First-principles data

[HSE06] Sc4TeSe5 [C2], uniaxial [100] strain of +3.6%: mean atomic volume = 25.6 A^3/atom
[HSE06+D3(BJ)] C3H5I5NNb [Pna2_1]: mean atomic volume = 22.6 A^3/atom
[MACE-MPA-0 (machine-learned potential)] MnCu2Sn [I4/mmm] (remark: not the ground state): mean atomic volume = 15.1 A^3/atom [expt.: MnCu2Sn (Fm-3m): volume 14.72 Å³/atom (diffraction)]
[r2SCAN] Cd3HgS2Te2 [Pm]: mean atomic volume = 30.2 A^3/atom
[r2SCAN+rVV10] PdPtSi2S6 [Cm]: mean atomic volume = 20.8 A^3/atom
[vdW-DF3-opt2] SbAlO3 [R3m]: mean atomic volume = 11.4 A^3/atom
[SOGGA] GaB2NAs2 [P3m1]: mean atomic volume = 12.9 A^3/atom
[HSE06] LaGeNbO6 [P-31c]: mean atomic volume = 13.2 A^3/atom
[r2SCAN] Ga5Al3Sb8 [R3m]: mean atomic volume = 29.1 A^3/atom
[PBEsol] Y2ScInN4 [Cmmm]: mean atomic volume = 13.2 A^3/atom
[HSE06+D3] C4H6O2S2 [P-1], at 6 GPa: mean atomic volume = 8.5 A^3/atom [expt.: C4H6O2S2 (P-1) at ambient pressure: volume 10.92 Å³/atom (153 K, diffraction)]
[PBEsol] CuInSTe [R3m]: mean atomic volume = 25.4 A^3/atom
[PBEsol] TiNbNi2Zn2 [P-3m1]: mean atomic volume = 13.1 A^3/atom
[Stillinger-Weber (force field)] Hg3Zn4Te7 [R3m], R3m order with 14% unlike pairs: mean atomic volume = 30.5 A^3/atom
[EAM (force field)] Co2Cu5 [R-3m]: mean atomic volume = 11.6 A^3/atom
[r2SCAN] SnSi4 [Imm2]: mean atomic volume = 22.6 A^3/atom